First-principles data

CuSeO₄·H₂O (P-1) | r2SCAN meta-GGA | volume per atom 10.7 Å^3/atom; vs experiment: volume 10.67 Å³/atom (diffraction)
norsethite-type BaMn(CO₃)₂ (R-3m) | r2SCAN+U | volume per atom 12.9 Å^3/atom
rhombohedral BiFeO₃ (R3c) | r2SCAN+rVV10 | volume per atom 12.2 Å^3/atom; vs experiment: volume 12.40 Å³/atom (10 K, diffraction)
Ba(OH)₂·H₂O (Imm2) | r2SCAN+rVV10 | volume per atom 10.3 Å^3/atom
Cs₂NaCmCl₆ (Fm-3m) | r2SCAN+rVV10 | volume per atom 31.1 Å^3/atom
SnCl₂ (P2₁/c) | r2SCAN+rVV10 | volume per atom 29.9 Å^3/atom; vs experiment: SnCl2 (Pnma): volume 26.49 Å³/atom (diffraction)
VMoF6 (R3) | r2SCAN+U | volume per atom 13.2 Å^3/atom
cubic perovskite KMnF₃ (Pm-3m) | r2SCAN+rVV10 | volume per atom 14.5 Å^3/atom; vs experiment: volume 14.66 Å³/atom (190 K, diffraction)